- LiHg5O3F5 (space group R3m): PBEsol average volume per atom 15.9 Å³/atom
- CdZnTe2 (space group P3m1), +2% biaxial strain in the (0001) plane: PET-MAD-S 1.6 (machine-learned potential) average volume per atom 32.6 Å³/atom
- rock salt SrSe (space group Fm-3m), P = 4 GPa: PBEsol+D3(BJ) average volume per atom 26.7 Å³/atom [observed: SrSe (Fm-3m) at ambient pressure: volume 30.23 Å³/atom (diffraction)]
- K5Sr2As3 (space group I4/mmm): PBE average volume per atom 36.9 Å³/atom
- Pd3Cd3Sb2 (space group Pm), +2% equibiaxial strain in (010): PET-OMat-S (machine-learned potential) average volume per atom 20.7 Å³/atom
- ilmenite-type ZnGeO3 (space group R-3): PBE average volume per atom 10.3 Å³/atom
- PdMn (space group Pm-3m), P = 10 GPa: PBEsol average volume per atom 13.7 Å³/atom [observed: PdMn (Pm-3m) at ambient pressure: volume 15.63 Å³/atom (diffraction)]
- ZrAs2 (space group Pnma): PBE average volume per atom 19.4 Å³/atom [observed: volume 18.87 Å³/atom (diffraction)]
- tetragonal BaTiO3, +0.75% equibiaxial strain in (001): rigid-ion Morse (force field) (remark: doubtful) average volume per atom 12.9 Å³/atom [observed: unstrained BaTiO3 (P4mm): volume 12.86 Å³/atom (diffraction)]
- Fe6PtNi (space group P4/mmm), ε_[110] = +1.5%, uniaxial: PBEsol average volume per atom 11.8 Å³/atom
- CdGa4As4S (space group R3m): r2SCAN average volume per atom 23.2 Å³/atom
- Cs2Ge2Cl3Br3 (space group P-4m2): PBE average volume per atom 33.2 Å³/atom
- NbW (space group Cmmm): RPBE average volume per atom 17.2 Å³/atom
- Cd3ZnS4 (space group Cm): r2SCAN average volume per atom 23.9 Å³/atom
- Fe2MnNi (space group P2/m): PBE (remark: not the ground state) average volume per atom 10.9 Å³/atom
- Ni2PAs (space group Amm2), Amm2 configuration, 61% heteroatomic pairs: MACE-MPA-0 (machine-learned potential) average volume per atom 13.6 Å³/atom
- K2Zn6O7 (space group P42/mnm), -1.5% equibiaxial strain in (100): PBEsol average volume per atom 12.8 Å³/atom [observed: unstrained K2Zn6O7 (P42nm): volume 13.20 Å³/atom (diffraction)]
- Cd7S5Se2 (space group R3m), -3% biaxial strain in the (0001) plane: PBE average volume per atom 26.2 Å³/atom
- AlB3N3As (space group P3m1), at 4 GPa: r2SCAN+D3(BJ) average volume per atom 10.3 Å³/atom
- Sc2Ge2Te5 (space group P-3m1): LDA average volume per atom 26.8 Å³/atom
- Al6P5As (space group Cm): optB88-vdW average volume per atom 21.7 Å³/atom
- hcp Ru (space group P63/mmc), +1.5% biaxial strain in the (10-10) plane: EAM (force field) average volume per atom 14.1 Å³/atom [observed: unstrained Ru (P63/mmc): volume 13.57 Å³/atom (diffraction)]
- L10 PtNi: SevenNet-l3i5 (machine-learned potential) average volume per atom 13.4 Å³/atom
- YSc2In3N6 (space group Cm), +1.2% equibiaxial strain in (001): MACE-MPA-0 (machine-learned potential) average volume per atom 13.0 Å³/atom
- MgZnSc4O8 (space group F-43m): r2SCAN average volume per atom 12.0 Å³/atom
- PdTe2 (space group Pa-3): rev-vdW-DF2 average volume per atom 24.5 Å³/atom [observed: PdTe2 (P-3m1): volume 23.90 Å³/atom (113 K, diffraction)]
- InGaAl2Sb4 (space group P3m1), -1% equibiaxial strain in (0001): PBEsol average volume per atom 30.0 Å³/atom
- ZrN (space group P63/mmc), -1.5% equibiaxial strain in (0001): r2SCAN average volume per atom 11.8 Å³/atom [observed: unstrained ZrN (Fm-3m): volume 11.99 Å³/atom (diffraction)]
- chalcopyrite LiInTe2, +4.5% equibiaxial strain in (001): SevenNet-l3i5 (machine-learned potential) average volume per atom 35.4 Å³/atom
- LaFeO3 (space group R3m): PBE average volume per atom 12.4 Å³/atom [observed: LaFeO3 (Pnma): volume 12.11 Å³/atom (diffraction)]
- Zr3Si3N8 (space group R3), -1.2% equibiaxial strain in (0001): r2SCAN average volume per atom 11.6 Å³/atom
- YGa2 (space group P6/mmm), ε_[0001] = -1.5%, uniaxial: r2SCAN average volume per atom 20.6 Å³/atom [observed: unstrained YGa2 (P6/mmm): volume 21.10 Å³/atom (diffraction)]